When Sb2SSeTe (space group P21/m) (+2% biaxial strain in the (010) plane) is calculated with r2SCAN+D3(BJ) (remark: without LO-TO splitting), the highest Γ-point phonon frequency is 272 1/cm.

We ran SevenNet-l3i5+D3(BJ) (machine-learned potential) on As₃SbSe₂Te₄ (space group R3m, #160) (remark: without LO-TO splitting) and found that its highest Γ-point phonon frequency is 212 1/cm.

We ran r2SCAN on HfTaF₆ (space group Fm-3m, #225) (on the lattice of HfVF6) (remark: doubtful: a missing or small moment may come from starting with too little spin, or none; without LO-TO splitting) and found that its highest Γ-point phonon frequency is 584 1/cm.

We ran rVV10 on Cl (space group P2₁/c, #14) (at 1.5 GPa) (remark: without LO-TO splitting) and found that its highest Γ-point phonon frequency is 415 1/cm. In the lab, Cl (Cmce) at ambient pressure shows a highest zone-centre phonon of 539 cm⁻¹ (Raman spectroscopy).

We ran PET-OMAD-S (machine-learned potential) on CdHg₃STe₃ (space group Amm2, #38) (+0.8% biaxial strain in the (001) plane) (remark: without LO-TO splitting) and found that its highest Γ-point phonon frequency is 217 1/cm.

We ran r2SCAN on VSb₄ (space group C2/c, #15) (remark: doubtful: it relaxed to a cell whose proportions differ from the given one's by over 8%; without LO-TO splitting) and found that its highest Γ-point phonon frequency is 234 1/cm.

We ran r2SCAN on InGa₃P₃Sb (space group P3m1, #156) (remark: without LO-TO splitting) and found that its highest Γ-point phonon frequency is 365 1/cm.

When ilmenite CdSnO₃ (+2.4% biaxial strain in the (10-10) plane) is calculated with PBEsol (remark: without LO-TO splitting), the highest Γ-point phonon frequency is 581 1/cm.

We ran optB86b-vdW on CsIrSe₂ (space group P-3m1, #164) (on the lattice of CsIrS2) (remark: without LO-TO splitting) and found that its highest Γ-point phonon frequency is 244 1/cm.

We ran r2SCAN on MgFeNi₂C (space group P4/mmm, #123) (-1.5% uniaxial strain along [100]) (remark: doubtful; without LO-TO splitting) and found that its highest Γ-point phonon frequency is 636 1/cm.

We ran r2SCAN on BaAu₂SiTe₃Se (space group P1, #1) (-0.8% uniaxial strain along [100]) (remark: without LO-TO splitting) and found that its highest Γ-point phonon frequency is 385 1/cm.

When Al4S4TeSe (space group Imm2) is calculated with PBEsol (remark: without LO-TO splitting), the highest Γ-point phonon frequency is 488 1/cm.

We ran PET-MAD-S 1.6 (machine-learned potential) on Mo₂ZrCN₂ (space group P3m1, #156) (remark: without LO-TO splitting) and found that its highest Γ-point phonon frequency is 631 1/cm.

When B₂NP (space group Pmn2₁, #31) is calculated with PBEsol (remark: without LO-TO splitting), the highest Γ-point phonon frequency is 996 1/cm.

We ran PBEsol on Al5P3As2 (space group R3m) (remark: without LO-TO splitting) and found that its highest Γ-point phonon frequency is 453 1/cm.

We ran PBEsol on Ta₃W₂Nb (space group P4/mmm, #123) (remark: without LO-TO splitting) and found that its highest Γ-point phonon frequency is 212 1/cm.

When HfAuCu₄ (space group F-43m, #216) (at 4 GPa) is calculated with r2SCAN (remark: without LO-TO splitting), the highest Γ-point phonon frequency is 354 1/cm.

When Mn₂CoIn (space group P4mm, #99) is calculated with HSE06 (remark: doubtful: it relaxed to a cell whose proportions differ from the given one's by over 8%; without LO-TO splitting), the highest Γ-point phonon frequency is 234 1/cm.

We ran LDA on GeSe (space group Cmcm, #63) (remark: without LO-TO splitting) and found that its highest Γ-point phonon frequency is 308 1/cm. In experiments on GeSe (gamma, hexagonal layered, P63mc), the highest zone-centre phonon is 269 cm⁻¹ (Raman spectroscopy).

When GeBi₄Te₇ (space group P-3m1, #164) is calculated with r2SCAN+rVV10 (remark: without LO-TO splitting), the highest Γ-point phonon frequency is 152 1/cm.

We ran PET-MAD-S 1.6+D3(BJ) (machine-learned potential) on Ba₂SeF₂ (space group I4/mmm, #139) (remark: without LO-TO splitting) and found that its highest Γ-point phonon frequency is 276 1/cm.

When Mo₂RhNi (space group Pmmm, #47) is calculated with PBEsol (remark: without LO-TO splitting), the highest Γ-point phonon frequency is 246 1/cm.

When Bi₂O₂S (space group Pnnm, #58) is calculated with r2SCAN (remark: without LO-TO splitting), the highest Γ-point phonon frequency is 547 1/cm.

When Ga₃AlAs₄ (space group R3m, #160) (on the lattice of Ga3AlP4) is calculated with r2SCAN (remark: without LO-TO splitting), the highest Γ-point phonon frequency is 425 1/cm.